Simulation summary

CuAu2Te4 [C2/m, monoclinic], (001) face, 12.1 Å thick film
functional: HSE
computed band gap: 0.00 eV

Zr3NO [R-3, rhombohedral], (0001) face, 15.6 Å thick film
functional: HSE
computed band gap: 0.00 eV

Y3C2 [R-3m], (11-20) surface, 9.0 Å film
functional: AM05
computed band gap: 0.00 eV

V3Mo3Si2 [R32, rhombohedral], (10-10) face, 7.8 Å thick film
functional: r2SCAN+D3(BJ)
computed band gap: 0.00 eV

Y2RhPd [I4/mmm, tetragonal]
functional: BEEF-vdW
computed band gap: 0.00 eV

Ti3TaIn2 [P-3m1, trigonal]
functional: OFR2
computed band gap: 0.00 eV

Rb2CdF2Cl2, (100) surface slab, ca. 9 Å thick, in the ordered crystal's own setting
functional: HSE
computed band gap: 5.32 eV

MgLaRu [P-62m, hexagonal], (10-10) face, 18.8 Å thick film
functional: MGGAC
computed band gap: 0.00 eV

BaPdAgZn [R3m, rhombohedral], (11-20) face, 9.0 Å thick film
functional: HSE
computed band gap: 0.00 eV

uranium diboride [P6/mmm, hexagonal]
functional: HISS
computed band gap: 0.00 eV
experiment: band gap = 0 eV (a metal, no gap)

ScHfIr2, (100) surface slab, ~9 Å slab cut parallel to {110} of the cubic parent structure, with Rh occupying the outermost Ir sites
functional: HSE
computed band gap: 0.00 eV

Sc3RhGa2 [P4/mmm, tetragonal], (110) face, 7.0 Å thick film
functional: r²SCAN
computed band gap: 0.00 eV

Au2Al [Pnma]
functional: HSE
computed band gap: 0.00 eV
experiment: Au2Al (phase not stated): band gap = 0 eV (metallic, no gap)

PdTeO3 [P21/m, monoclinic], two-dimensional structure, 2 layers thick
functional: DFT-LDA
computed band gap: 0.77 eV

cobalt metal [P6/mmm, hexagonal], (0001) face, 5.6 Å thick film
functional: GGA-PBEsol
computed band gap: 0.00 eV
experiment: bulk Co (P63/mmc): band gap = 0 eV (a metal, no gap)

Ge3C, (11-20) surface slab, ~7 Å slab cut parallel to {110} of the cubic parent structure, with Sn occupying the outermost Ge sites
functional: HSE12
computed band gap: 0.00 eV

Cu2ZnBr4 [I-42m]
functional: GGA-PBEsol
computed band gap: 1.12 eV

CuZn2Al [Pmmn, orthorhombic], (100) face, 4.3 Å thick film
functional: r2SCAN+rVV10
computed band gap: 0.00 eV

Ag2In2Sn [P4/mbm, tetragonal], (100) face, 8.2 Å thick film
functional: HSE
computed band gap: 0.00 eV

VW3Cr4 [P4/mmm, tetragonal], (110) face, 10.5 Å thick film
functional: HSEsol
computed band gap: 0.00 eV

cotunnite-type calcium dihydride [Pnma, orthorhombic]
functional: HSE
computed band gap: 4.06 eV

LaIn3Bi2 [C2/c, monoclinic]
functional: optPBE-vdW
computed band gap: 0.00 eV

boron nitride [Fmm2, orthorhombic]
functional: M06-SX
computed band gap: 5.02 eV
experiment: BN (h-BN, P63/mmc): band gap = 6.1 eV

Sr2LaFe3O9 [P-3m1, trigonal]
functional: HSE
computed band gap: 0.00 eV